Q: What does r²SCAN+D3(BJ) give for Mo3WS8 (space group Pmm2, no. 25) (-0.75% biaxial strain in the (010) plane) (remark: doubtful)?
A: The CBM effective mass is 0.68 m_0.

Task: estimate the GFN1-xTB (tight binding) result for Ge5C7 (space group P3m1) (-3% biaxial strain in the (0001) plane).
Answer: volume 11.1 Å³/atom

Q: What does DFT-LDA give for L12 CuPt3 (space group Pm-3m)?
A: The N(E) within ~0.2 eV of E_F is 0.772 states/eV per atom.

Task: estimate the DFT-LDA result for h-BN (space group P63/mmc) (-1.6% uniaxial strain along [1-100]).
Answer: volume 8.7 Å³/atom
As measured, unstrained BN (P63/mmc) has a volume of 9.04 Å³/atom (diffraction).

Task: estimate the r²SCAN+rVV10 result for Ti2NbSe6 (space group C2/m, no. 12).
Answer: computed band gap E_g 0.00 eV

Q: What does MACE-MPA-0+D3(BJ) (machine-learned potential) give for In4As3P (space group P-43m, no. 215)?
A: The hardness (Vickers, empirical estimate) is 3.355 GPa, the isotropic aggregate V_P is 4.150 km/s, the isotropic aggregate V_S is 2.046 km/s and the θ_D^el is 225.3 K.

Q: What does rev-vdW-DF2 give for Sn2Ge2SeS2Te (space group Pm, no. 6) (-0.8% uniaxial strain along [001])?
A: The total energy per atom referenced to zero strain is 0.266 meV/atom and the tension-positive uniaxial stress is -0.352 GPa.

Task: estimate the EAM (force field) result for Ti2W3 (space group Fmmm) (-1.5% biaxial strain in the (010) plane).
Answer: volume 16.2 Å³/atom

Q: What does DFT (PBEsol) give for NiCoHfSi2 (space group I-4m2, no. 119) (+0.5% uniaxial strain along [110])?
A: The total magnetic moment per atom is 0.10 μ_B/atom.

Q: What does vdW-DF-cx give for Cu (space group Fm-3m)?
A: The B_0 is 173 GPa.
Experiment gives it a bulk modulus of 131 GPa (approximate).

Task: estimate the DFT (PBE) result for AlInScN3 (space group I4mm, no. 107).
Answer: harmonic mean of the directional hole effective masses 0.701 m_0

Q: What does DFT (PBEsol) give for ScDyTe2 (space group R-3m, no. 166)?
A: The volume is 26.7 Å³/atom.